r2SCAN run on GeRe2O6 [P4_2/mnm, #136] finished: maximum local magnetic moment = 0.81 μ_B, saturation magnetization = 0.00 T, energy change from FM to the most stable non-FM ordering = -165 meV per magnetic atom
r2SCAN+U run on Ni5O8 [P6_3mc, #186] finished: maximum local magnetic moment = 1.68 μ_B, saturation magnetization = 0.00 T, energy change from FM to the most stable non-FM ordering = -85 meV per magnetic atom
r2SCAN run on Gd4Sc4W3MoO24 [P1, #1] (remark: the magnetic order is undecided) finished: maximum local magnetic moment = 6.87 μ_B, saturation magnetization = 0.00 T, energy change from FM to the most stable non-FM ordering = -1 meV per magnetic atom
r2SCAN run on FeCoPt2 [P4/mmm] finished: maximum local magnetic moment = 3.38 μ_B, saturation magnetization = 1.28 T, absolute spin polarisation at the Fermi level = 35 %, energy change from FM to the most stable non-FM ordering = 23 meV per magnetic atom
r2SCAN run on UNiC2 [P4/nmm] finished: maximum local magnetic moment = 1.01 μ_B, saturation magnetization = 0.47 T, absolute spin polarisation at the Fermi level = 38 %, energy change from FM to the most stable non-FM ordering = 19 meV per magnetic atom
r2SCAN run on ordered MnGe0.25Si0.75 [R3, #146] finished: maximum local magnetic moment = 2.28 μ_B, saturation magnetization = 0.98 T, absolute spin polarisation at the Fermi level = 51 %, energy change from FM to the most stable non-FM ordering = 50 meV per magnetic atom
r2SCAN run on LiCuFeSnS4 [I-4, #82] finished: maximum local magnetic moment = 3.27 μ_B, energy change from FM to the most stable non-FM ordering = -18 meV per magnetic atom
r2SCAN run on NaNiVO4 [R-3, #148] finished: maximum local magnetic moment = 1.59 μ_B, saturation magnetization = 0.00 T, energy change from FM to the most stable non-FM ordering = -47 meV per magnetic atom
PBEsol run on FeBe4Al [F-43m, #216] finished: maximum local magnetic moment = 0.67 μ_B, saturation magnetization = 0.16 T, absolute spin polarisation at the Fermi level = 58 %, energy change from FM to the most stable non-FM ordering = 7 meV per magnetic atom
r2SCAN run on Ta2MoO6 [P4_2/mnm, #136] finished: maximum local magnetic moment = 1.48 μ_B, saturation magnetization = 0.33 T
r2SCAN run on SrTcO3 [I4/mcm] finished: maximum local magnetic moment = 1.49 μ_B, saturation magnetization = 0.00 T, energy change from FM to the most stable non-FM ordering = -369 meV per magnetic atom; vs experiment: SrTcO3 (perovskite, Pnma): ordered moment 1.9 μB (powder, for Tc, earlier experiment)
r2SCAN+U run on NiPdO3 [R3c, #161] finished: maximum local magnetic moment = 1.64 μ_B, saturation magnetization = 0.00 T, energy change from FM to the most stable non-FM ordering = -32.5 meV per magnetic atom
r2SCAN run on Fe3Al7N10 [R3m, #160] (remark: the magnetic order is undecided) finished: maximum local magnetic moment = 3.23 μ_B, saturation magnetization = 0.00 T
r2SCAN+U run on FeTi2NbO8 [Amm2, #38] finished: maximum local magnetic moment = 4.02 μ_B, saturation magnetization = 0.00 T, energy change from FM to the most stable non-FM ordering = -8 meV per magnetic atom
r2SCAN run on half-Heusler NbCoSb finished: maximum local magnetic moment = 0.62 μ_B, saturation magnetization = 0.22 T, absolute spin polarisation at the Fermi level = 92 %, energy change from FM to the most stable non-FM ordering = 21 meV per magnetic atom
r2SCAN run on Heusler Rh2MnPb finished: maximum local magnetic moment = 4.08 μ_B, saturation magnetization = 0.91 T, absolute spin polarisation at the Fermi level = 58 %; vs experiment: saturation moment per atom 1.03 μB (L2_1)
r2SCAN+rVV10 run on ScTiTe [Pnma, #62] (remark: the magnetic order is undecided) finished: maximum local magnetic moment = 0.49 μ_B, saturation magnetization = 0.00 T, absolute spin polarisation at the Fermi level = 0.00 %, energy change from FM to the most stable non-FM ordering = -4.6 meV per magnetic atom
r2SCAN run on Mn2FeCo2 [I4/mmm] finished: maximum local magnetic moment = 3.38 μ_B, saturation magnetization = 0.00 T, absolute spin polarisation at the Fermi level = 0.00 %, energy change from FM to the most stable non-FM ordering = -90 meV per magnetic atom
r2SCAN run on VMnRuOs [F-43m] finished: maximum local magnetic moment = 3.49 μ_B, saturation magnetization = 0.86 T, absolute spin polarisation at the Fermi level = 77 %, energy change from FM to the most stable non-FM ordering = 19 meV per magnetic atom
r2SCAN run on Fe5Al3 [Im-3m, #229] finished: maximum local magnetic moment = 2.77 μ_B, saturation magnetization = 1.41 T, absolute spin polarisation at the Fermi level = 50 %, energy change from FM to the most stable non-FM ordering = 23 meV per magnetic atom
r2SCAN run on Cs2TlCuVTe4 [C2] (remark: the magnetic order is undecided) finished: maximum local magnetic moment = 1.47 μ_B, saturation magnetization = 0.03 T, absolute spin polarisation at the Fermi level = 100 %, energy change from FM to the most stable non-FM ordering = 6 meV per magnetic atom
r2SCAN run on Re3CoIr [Cmcm] finished: maximum local magnetic moment = 1.48 μ_B, saturation magnetization = 0.00 T, absolute spin polarisation at the Fermi level = 0.00 %, energy change from FM to the most stable non-FM ordering = -107 meV per magnetic atom
r2SCAN run on Fe3Co2Rh3 [R-3m, #166] finished: maximum local magnetic moment = 3.33 μ_B, saturation magnetization = 1.87 T, absolute spin polarisation at the Fermi level = 70 %, energy change from FM to the most stable non-FM ordering = 111 meV per magnetic atom
r2SCAN run on Li3Ti4O8 [Cm, #8] (remark: the magnetic order is undecided) finished: maximum local magnetic moment = 0.15 μ_B, saturation magnetization = 0.03 T, absolute spin polarisation at the Fermi level = 0.00 %, energy change from FM to the most stable non-FM ordering = 2 meV per magnetic atom